compound	space group	system	method	remark	result	measured
HgV<sub>2</sub>P<sub>4</sub>O<sub>14</sub>	P-1	-1% biaxial strain in the (010) plane	r2SCAN	-	magnetic moment per atom 0.2 μ_B/atom	-
NbWS3Se	P3m1	-1% uniaxial strain along [11-20]	PBE	-	average DOS within approximately ±0.2 eV of the Fermi level 0.439 states/eV per atom	-
ordered ZnSnP<sub>1.5</sub>As<sub>0.5</sub>	C2	-	PBEsol	-	atomic volume 23 Å^3/atom	-
ordered GaAs<sub>0.8</sub>Sb<sub>0.2</sub>	Cm	+1.5% uniaxial strain along [010]	GFN1-xTB (tight binding)	-	strain-induced change in total energy 1.255 meV atom⁻¹; uniaxial normal stress (compression negative) 1.046 GPa	-
GeSi3	Cm	+2% uniaxial strain along [001], other dimensions held	PBE	-	average nearest-neighbor distance ⟨d<sub>NN</sub>⟩ 2.390 Å; minimum distance from Ge to its nearest neighbors 2.397 Å; longest Ge bond length in the first coordination shell 2.510 Å	-
Y<sub>2</sub>Si<sub>3</sub>O<sub>9</sub>	P6<sub>3</sub>/mcm	on the lattice of La2Si3O9	LDA	-	average nearest-neighbor distance ⟨d<sub>NN</sub>⟩ 1.736 Å; Y-site bond length averaged over the 6 nearest neighbours 2.341 Å	-
ordered Ge<sub>0.5</sub>Si<sub>2.5</sub>N<sub>4</sub>	Pm	-3% biaxial strain in the (001) plane, other dimensions held	PBEsol	doubtful	strain-induced change in total energy 35.52 meV atom⁻¹	-
NbAs	I41md	+3% uniaxial strain along [100], other dimensions held	PET-OMat-S+D3(BJ) (machine-learned potential)	-	strain-induced change in total energy 13.05 meV atom⁻¹; uniaxial normal stress (compression negative) 7.858 GPa	-
FeB-type YNi	-	-1.6% biaxial strain in the (001) plane	PBEsol	-	a-axis length 6.921 Å; b 4.009 Å; unit cell dimension c 5.503 Å; density ρ 6.421 g/cm^3; average nearest-neighbor distance ⟨d<sub>NN</sub>⟩ 2.642 Å; minimum distance from Y to its nearest neighbors 2.807 Å	YNi (Pnma): a = 7.156, b = 4.124, c = 5.515 Å (diffraction, on the paper's own axes)
wurtzite AlSb	-	-	AM05	-	C33 110.5 GPa; C44 23.97 GPa; ν (Hill average) 0.266; empirically estimated Vickers hardness 4.442 GPa; polycrystalline longitudinal elastic wave velocity v<sub>l</sub> 4.709 km s⁻¹; transverse acoustic velocity v<sub>T</sub> in polycrystalline form 2.659 km s⁻¹	AlSb (F-43m): Poisson's ratio 0.26 (polycrystal, 298 K), Knoop hardness 4 GPa, longitudinal speed of sound 4.91 km/s, transverse speed of sound 2.84 km/s
HfPtS<sub>2</sub>Se<sub>2</sub>	P2/m	-	rev-vdW-DF2	-	wavenumber of the lowest-lying optical phonon at the Brillouin zone centre (negative if imaginary) -91.44 1/cm	-
ZrMoS4	P-6m2	+1.6% uniaxial strain along [0001]	GFN1-xTB (tight binding)	doubtful: it relaxed to a cell whose proportions differ from the given one's by over 8%	strain-induced change in total energy 0.965 meV atom⁻¹; uniaxial normal stress (compression negative) 1.021 GPa	-